Simulation summary

* hcp cadmium in P6$_3$/mmc: r2SCAN (remark: without LO-TO splitting) highest zone-center phonon frequency 88 cm-1
* SrCaAuGa in R3m: PBEsol bulk modulus 26 GPa
* RbKZnO$_2$ in I4mm: MACE-MPA-0 (machine-learned potential) formation energy -1.4 eV/atom
* Rb$_2$NaZnF$_6$ in Fm-3m: optPBE-vdW formation energy -2.6 eV/atom
* Y$_2$AgSi in Amm2: HSE03 (remark: without LO-TO splitting) highest zone-center phonon frequency 256 cm-1
* Ti$_2$NbC in C2/m: RPA@r²SCAN formation energy -0.4 eV/atom
* BeO in I4/m: LDA calculated smallest direct gap 6.541 eV; vs measured: BeO (wurtzite, P63mc): band gap 10.6 eV
* Si in P21/m, at 8 GPa: r²SCAN0 calculated band gap 1.5 eV; vs measured: Si (diamond structure, Fd-3m) at ambient pressure: band gap 1.12 eV